Calculations on InSbSSe2 (space group P3m1) with rVV10 yield a cell volume per atom of 26.5 A^3/atom. Calculations on Bi4P2Se3 (space group P-3m1) with HSE06+D3 yield a cell volume per atom of 26.9 A^3/atom. With r²SCAN, we obtain for Hf2ZrVN4 (space group P3m1) a cell volume per atom of 11.0 A^3/atom. With r2SCAN+rVV10, we obtain for NbRhCu4 (space group F-43m) (under 3 GPa) a cell volume per atom of 12.4 A^3/atom. In the lab, KOsF6 (R-3) shows a volume of 15.14 Å³/atom (diffraction). Calculations on KOsF6 (space group R-3m) with GGA-PBEsol yield a cell volume per atom of 15.7 A^3/atom. With DFT-LDA, we obtain for Li2TlI3 (space group P-4m2) (under 2 GPa) a cell volume per atom of 29.4 A^3/atom. In the lab, YNbO4 (C2/c) shows a volume of 12.36 Å³/atom (diffraction). Calculations on YNbO4 (space group P2/c) with SOGGA11 yield a cell volume per atom of 12.8 A^3/atom. Calculations on Mo3Ir (space group Pm-3n) (at 5 GPa) with GGA-PBEsol yield a cell volume per atom of 14.8 A^3/atom. With DFT-LDA, we obtain for TaGaB (space group P21/m) a cell volume per atom of 12.2 A^3/atom. Calculations on Sr2Cu (space group Fm-3m) with TM yield a cell volume per atom of 35.5 A^3/atom. Experimentally, GaN (P63mc) has a volume of 11.52 Å³/atom (diffraction). With DFT-LDA, we obtain for wurtzite GaN a cell volume per atom of 11.2 A^3/atom. Calculations on TaRh2 (space group Cmcm) ((010) biaxial strain, ε = -1.2%) with GGA-PBEsol yield a cell volume per atom of 14.6 A^3/atom.